Simulation summary

- CrNi₅ intermetallic in P6̄2m, #189, (101̄0) facet, d_slab = 14.7 Å: HSE06 hybrid DFT (remark: doubtful: it includes the strain energy of another functional's geometry) surface energy 1.48 J/m2
- Hf₃NiGe₂ (hafnium nickel germanide) in Pnma, #62, (100) facet, d_slab = 5.3 Å: r2SCAN meta-GGA surface energy 1.97 J/m2
- CrFe₂Al intermetallic in P4/mmm, #123, (110) facet, d_slab = 5.9 Å: GGA-PBEsol (remark: doubtful) surface energy 2.75 J/m2
- Fe₂Pt₃Ni₄ intermetallic in C2/m, #12: HSE06 hybrid DFT calculated band gap 0.00 eV
- RbSr₂TaO₅ (rubidium strontium tantalum oxide) in Immm, #71, (010) facet, d_slab = 9.4 Å: r2SCAN meta-GGA calculated band gap 1.95 eV
- Au3Sn3Bi2Sb in P1: MACE-MPA-0 (machine-learned potential) bulk modulus 48 GPa
- Sc₂TiO₅ (scandium titanium oxide) in Cmc2₁, #36, Ca incorporated on the Sc sublattice (site 1 of 2), site fraction 1/12: r2SCAN meta-GGA substitution energy 4.49 eV
- Ta₂Ru₃ intermetallic in I4/mmm, #139: r2SCAN meta-GGA volume 15.7 Å³/atom
- Ag2ZrCl6 in R-3, (0001) surface, 11.7 Å film: TASK ionization energy 7.26 eV
- Yb₄Rh₇Ge₆ (ytterbium rhodium germanide) in Im3̄m, #229, neutral Rh vacancy (4-fold site), supercell of 34 atoms: GGA-PBEsol mean outward shift of the defect site's first shell of neighbours 0.028 Å, largest shift of a host atom 0.085 Å
- HfS3 in P21/m: rVV10 calculated widest gap near the Fermi level 1.174 eV, calculated gap between filled and empty levels 1.174 eV; vs measured: band gap = 1.95 eV
- K2NiF4-type calcium orthosilicate, (100) facet, d_slab = 7.1 Å: HSE06 hybrid DFT electron affinity 1.18 eV
- GdAu₂In intermetallic in Fm3̄m, #225, (110) facet, d_slab = 4.9 Å: PBEsol+SOC density of states within about 0.2 eV of the Fermi level 0.890 states/eV per atom, largest spin moment on one atom 6.698 μB, largest orbital moment on one atom, in size 0.151 μB
- LaNi₄Ga₆ intermetallic in P6̄m2, #187: GGA-PBEsol bulk modulus 128 GPa
- Ti₃Pd₇ intermetallic in C2/m, #12: r2SCAN meta-GGA energy of formation -0.64 eV/atom
- NiAs-type ZrTe in P63/mmc: HISS+SOC volume 23.5 Å³/atom; vs measured: volume = 22.75 Å³/atom (diffraction)